Calculated properties

According to DFT (PBEsol), a neutral S vacancy (next to 4 Mo) in Mo6SbS8 in R-3 (30-atom cell, from the pure elements) has an energy of formation of 1.73 eV.
At the HSE06@PBE level, the monoclinic Ga2Se3(0 1 0) surface (18.0 Å film) shows a calculated electronic band gap of 2.01 eV. As measured, bulk Ga2Se3 (β, Cc) has a band gap of 2.04 eV (77 K, indirect, electroabsorption).
At the DFT (PBE) level, the cubic TiH2(1 1 1) surface (12.8 Å film) shows a density of states N(E) averaged over approximately E_F ± 0.2 eV of 0.717 states/eV per atom.
According to DFT (PBE), neutral As(Ga) in zinc-blende GaAs (32-atom cell, As-rich) has an energy of formation of 1.25 eV.
At the DFT (PBE) level, LuNi2B2C in I4/mmm shows a density of states N(E) averaged over approximately E_F ± 0.2 eV of 0.490 states/eV per atom.
At the SevenNet-0 (machine-learned potential) level, Co(Ir) in Lu2IrAgBi2 in #160 (1 in 4) shows a substitution energy of 0.75 eV.
According to DFT (PBE), ZnSiO3 in #12 has a formation enthalpy of -2.03 eV/atom. Experimentally, ZnSiO3 (phase not stated) has a formation enthalpy of -1260 kJ/mol (298 K).
At the PBE+D3 level, the CsPbBr3(1 0 0) surface in #140 (16.2 Å film) shows a calculated electronic band gap of 2.16 eV.
According to DFT (PBEsol), a neutral Li interstitial in Cu2InAlO4 in R-3m (32-atom cell, from the pure elements) has an energy of formation of -0.01 eV.
According to PBE+D3, wurtzite ZnO has a formation enthalpy of -1.49 eV/atom. In experiments on ZnO (P63mc), the formation enthalpy is -350.5 kJ/mol (hexagonal, 298 K).
At the DFT (PBE) level, the (1 1 0) facet of diamond (C) (16.4 Å film, hydrogen-capped) shows an ionization energy of 2.98 eV.
At the DFT-LDA level, K2NiAs2 in Cmcm shows a lattice parameter along the a axis of 6.389 Å, a b-axis length of 13.51 Å, a unit-cell parameter c of 5.600 Å, a density ρ of 3.940 g/cc, an avg. NN distance r_NN of 2.668 Å and a smallest interatomic separation of 2.311 Å. In the lab, it shows a = 6.606, b = 13.867, c = 5.745 Å (diffraction, on the paper's own axes).
According to DFT-LDA, the Ga2AlAs3(11-20) surface in #156 (8.1 Å film) has an ionization energy of 5.17 eV.
According to r2SCAN meta-GGA, In4Ga2P3As3 in Cm has a mean separation ⟨d⟩ between gallium and its 4 closest neighbors of 2.432 Å.
At the DFT (PBE) level, ordered LiTa0.5Nb0.5O3 in #148 shows a density ρ of 5.875 g/cc, an avg. NN distance r_NN of 1.998 Å, a lattice parameter along the a axis of 5.208 Å, a unit-cell parameter c of 13.85 Å, a mean separation ⟨d⟩ between niobium and its 6 closest neighbors of 1.996 Å and a mean separation ⟨d⟩ between tantalum and its 6 closest neighbors of 1.999 Å.
At the r2SCAN+D3(BJ)-ATM level, neutral Zr(Sr) in ordered SrZr0.5Ti0.5O3 in #87 (40-atom cell) shows a M_tot per cell of 2 Bohr magnetons and a max. atomic spin moment m_s of 0.518 Bohr magnetons.
At the DFT-LDA level, the 2H-ZnS(10-10) surface (13.1 Å film) shows a CBM depth below vacuum of 4.11 eV. Experimentally, ZnS (phase not stated) has an electron affinity of 3.9 eV (300 K).
According to DFT (PBE), ordered AlIn0.5Ga1.5AsN2 in #1 has a calculated electronic band gap of 1.28 eV.
According to r2SCAN+rVV10, Ag2Li4BiSb in P4/nmm (remark: doubtful) has a density of states N(E) averaged over approximately E_F ± 0.4 eV of 0.153 states/eV per atom.
At the DFT (PBE) level, neutral Sb(As) in Ga3AsSb2 in #8 (30-atom cell) shows an avg. 1NN radial relaxation around the defect (+ outward, − inward) of 0.138 Å and a largest displacement magnitude among host-lattice atoms of 0.145 Å.
At the PBE0@PBE level, the (11-20) surface of SrMg2N2 in P-3m1 (7.3 Å film) shows a calculated electronic band gap of 2.30 eV.
At the SevenNet-l3i5 (machine-learned potential) level, the Li2LuIn(1 1 0) surface in #225 (7.2 Å film) shows a surface energy of 0.68 J/m².
According to DFT (PBEsol), neutral Sn(Ge) (next to 4 Ge) in ordered Sn0.25Ge0.75 in #115 (32-atom cell, Ge-rich) has an energy of formation of -0.16 eV.
According to DFT-LDA, AgGaO2 in #156 has a lowest zone-center optical phonon frequency (negative if imaginary) of 12.34 1/cm.
At the PBE+D3(BJ) level, the MgIn3(1 0 0) surface in #139 (4.6 Å film) shows a density of states N(E) averaged over approximately E_F ± 0.2 eV of 0.625 states/eV per atom.
At the DFT (PBE) level, Co2TiSnO6 in R3 shows an average volume per atom of 11.1 Å3/atom.
According to r2SCAN meta-GGA, a neutral Ge-on-Si antisite (next to 1 Ge, 3 Mo, 4 Si and 2 W) in W2MoGe2Si4 in Fmm2 (27-atom cell, from the pure elements) has an energy of formation of 0.64 eV.
At the HSE06 hybrid DFT level, Na3Cl2I in P-3m1 shows a calculated largest energy gap near the Fermi level of 4.020 eV and a calculated energy of the lowest unoccupied state relative to the highest occupied state of 4.020 eV.
At the DFT (PBE) level, GaAl2N2As in P21 shows a static k value of 14.0.
At the DFT (PBE) level, neutral Zr(Hf) in ordered Hf0.5Zr0.5C in #166 (under +1% of biaxial strain in the (0001) plane ({111} on the underlying cubic axes), 32-atom cell) shows a density of states N(E) averaged over approximately E_F ± 0.4 eV of 0.159 states/eV per atom.
At the r2SCAN meta-GGA level, the (001) surface of monoclinic HfO2 in P21/c (10.5 Å film) (remark: doubtful: a label or description may not fit the structure that was computed) shows a CBM depth below vacuum of 2.78 eV. As measured, HfO2 (phase not stated) has an electron affinity of 2.5 eV.
At the DFT (PBEsol) level, PdPtTe2 in C2/m (remark: doubtful: it includes the strain energy of another functional's geometry) shows a formation enthalpy of -0.23 eV/atom.